With r2SCAN+DMFT at 600 K with J = 0.9 eV, we obtain for Ru2Bi5O12 (C2/m) (j: 0.9, double counting: following, bands: r2scan, kelvin: 600) (remark: sensitive to the assumed scattering) a paramagnet's power factor at 600 K by DMFT of 0.6 μW/(cm K²).
In the lab, InMg2SbO6 (rhombohedral Mg3TeO6 type, R-3) shows a density of 5.43 g/cm³ (X-ray density). With HSE06, we obtain for InMg2SbO6 (R3) a theoretical least direct gap of 4.26 eV, a theoretical band gap with spin-orbit coupling of 4.16 eV, a density of 5.64 g/cm³ and an energy above competing phases of 7 meV/atom.
Calculations on VTaHf2N2 (P4mm) with r²SCAN yield a formation energy of -1.31 eV/atom.
With r2SCAN+rVV10, we obtain for BaP4Te2 (Pnma) a shear modulus of 21 GPa and a Young's modulus of 53 GPa.
With PBEsol, we obtain for VTaC2 (R-3m) a shear modulus of 232 GPa and a Young's modulus of 563 GPa.
With r²SCAN, we obtain for AgLaTe2(10-12) surface (P3m1) a surface energy of 0.31 J/m2.
With r²SCAN, we obtain for the (110) surface of diopside (CaMgSi2O6) (C2/c) a surface energy of 1.06 J/m2.
Calculations on NiCoSi4 (R-3m) with r²SCAN yield a density of 5.04 g/cm³, an energy above competing phases of -26 meV/atom, a cohesive energy of 5.09 eV/atom and a states at Fermi level of 0.17 per eV per atom.
With r2SCAN+U, we obtain for rodolicoite (FePO4) a shear modulus of 18 GPa and a Young's modulus of 44 GPa.
With r²SCAN, we obtain for ThGeSe (I4/mmm) a formation energy of -1.45 eV/atom.
With r²SCAN, we obtain for MgCaS2 (R-3m) a density of 2.63 g/cm³, an energy above competing phases of 28 meV/atom and a cohesive energy of 4.47 eV/atom.
With r²SCAN, we obtain for InCd2Sr (Amm2) a net magnetic moment of 0.00 μB/atom.
As measured, SiC (P63mc) has a band gap of 3.2 eV (2H). With G₀W₀@r2SCAN, we obtain for 2H-SiC an electrons' onset of fast impact ionisation by G0W0 of 8.82 eV, a theoretical band gap by G0W0, as the ionisation rates use it of 3.52 eV, a holes' onset of fast impact ionisation by G0W0 of 7.3 eV and a lifetime of electrons 15 eV above the conduction bottom by G0W0 of 1.02 fs.
With r²SCAN, we obtain for Ti2GeSi3 (C2221) a volume of 14.4 Å³/atom.
Calculations on CsRbS2H2 (I4/m) with a thermal average over PBEsol's bands (fitted to HSE06's) yield an electrons' conductivity mass of 0.40 mₑ.
With r²SCAN, we obtain for Pt5Co3 (Cmmm) a density of 17.07 g/cm³, an energy above competing phases of 18 meV/atom, a cohesive energy of 5.46 eV/atom and a states at Fermi level of 0.62 per eV per atom.
Calculations on Cu2Bi3Sb3O14 (R-3m) with r²SCAN (remark: the magnetic order is undecided) yield a largest atomic moment of 0.77 μB, a magnetisation of 0.08 T, a size of the spin polarisation at Fermi level of 100 % and a lead of parallel spins over the best other order of 1 meV per magnetic atom.
With rev-vdW-DF2, we obtain for HgNO3 (P21) a net magnetic moment of 0.00 μB/atom.
Calculations on Ti9SnO20 (C2/m) with HSE06, with a core hole yield a range of the O 1s binding energies over the sites in HSE06 of 0.24 eV.
Experimentally, LuPO4 (I41/amd) has a volume of 11.44 Å³/atom (298 K, diffraction). Calculations on zircon-type LuPO4 (I41/amd) with r²SCAN yield a volume of 11.5 Å³/atom.
With r2SCAN+rVV10, quasi-harmonic to first order, we obtain for Te4O9 (R-3) a mean linear thermal expansion from 300 to 1000 K by r2SCAN of 9.7 10⁻⁶/K, a thermal pressure coefficient at 300 K by r2SCAN of 1.10 MPa/K, a mean Grüneisen parameter at 300 K by r2SCAN with dispersion forces of 0.491 and a mean linear thermal expansion at 300 K by r2SCAN of 8.8 10⁻⁶/K.
With r2SCAN+rVV10, we obtain for ZrSc3O (P4/mmm) a density of 4.30 g/cm³, an energy above competing phases of 111 meV/atom, a cohesive energy of 5.49 eV/atom and a states at Fermi level of 1.04 per eV per atom.
With r²SCAN, we obtain for InNaO2 (R-3m) a formation energy of -1.88 eV/atom.
With isotropic Eliashberg theory in r2SCAN, we obtain for Cu2YLiGe2 (P-3m1) a superconducting temperature by isotropic Eliashberg theory of 0.2 K.